* rhombohedral AlLaO3 (#167), external pressure of 6 GPa: SCAN volume 10.5 A^3/atom; vs experiment: AlLaO3 (R-3c) at ambient pressure: volume 11.05 Å³/atom (diffraction)
* Rh2CuAl (P4/mmm): PBEsol volume 12.8 A^3/atom
* Au3RhMg4 (#229): PBEsol volume 16.5 A^3/atom
* ordered Hf0.75Ti0.25N (#221): r²SCAN volume 11.2 A^3/atom
* orthorhombic SiS2: MACE-MPA-0+D3(BJ) (machine-learned potential) volume 24.2 A^3/atom; vs experiment: volume 24.65 Å³/atom (diffraction)
* TaRuAgAl (I-4m2): PET-OMat-S (machine-learned potential) volume 16.0 A^3/atom
* LuTaS2 (#187): r2SCAN+SOC volume 20.9 A^3/atom
* rhombohedral Al4C3 (#166), -0.8% biaxial strain parallel to (0001): PET-OMat-S (machine-learned potential) volume 11.5 A^3/atom; vs experiment: unstrained Al4C3 (R-3m): volume 11.42 Å³/atom (diffraction)
* AlTaC2 (R-3m): PBE volume 10.5 A^3/atom
* hexagonal La2O2S (P-3m1), +4.5% biaxial strain in the (0001) plane: r²SCAN volume 20.8 A^3/atom; vs experiment: unstrained La2O2S (P-3m1): volume 19.70 Å³/atom (diffraction)
* CdSnS2 (P-6m2): WC volume 26.0 A^3/atom
* β-brass (ZnCu) (#221): PBE+D3 volume 12.4 A^3/atom; vs experiment: volume 12.77 Å³/atom (diffraction)
* bct Sn (I4/mmm): PBEsol volume 26.3 A^3/atom; vs experiment: volume 29.51 Å³/atom (diffraction)
* VFeSb (F-43m): BLYP volume 16.8 A^3/atom
* Zn2CdS3 (#119): PET-OMAD-S (machine-learned potential) volume 20.9 A^3/atom
* NbCo2Al (P4/mmm): SevenNet-0 (machine-learned potential) volume 13.1 A^3/atom
* zinc-blende CdTe (F-43m), +1% biaxial strain in the (001) plane: bond-order (force field) volume 34.4 A^3/atom; vs experiment: unstrained CdTe (F-43m): volume 34.01 Å³/atom (diffraction)
* hcp La (P63/mmc): PBE volume 39.4 A^3/atom; vs experiment: La (Fm-3m): volume 37.03 Å³/atom (diffraction)
* YRu2Si2 (I4/mmm): PBE volume 16.7 A^3/atom
* Ba2N (#166), +2% biaxial strain parallel to (0001): optB88-vdW volume 34.3 A^3/atom; vs experiment: unstrained Ba2N (R-3m): volume 35.03 Å³/atom (293 K, diffraction)
* tetragonal TiH2, external pressure of 6 GPa: PET-OMAD-S (machine-learned potential) volume 6.7 A^3/atom; vs experiment: TiH2 (I4/mmm) at ambient pressure: volume 7.25 Å³/atom (diffraction)
* body-centered cubic Mo, external pressure of 7.5 GPa: PBEsol volume 14.9 A^3/atom; vs experiment: Mo (Im-3m) at ambient pressure: volume 15.57 Å³/atom (diffraction)
* zinc-blende GaSb (F-43m): r²SCAN volume 28.9 A^3/atom
* KLaO2 (R-3m): PBEsol volume 18.2 A^3/atom; vs experiment: volume 18.49 Å³/atom (diffraction)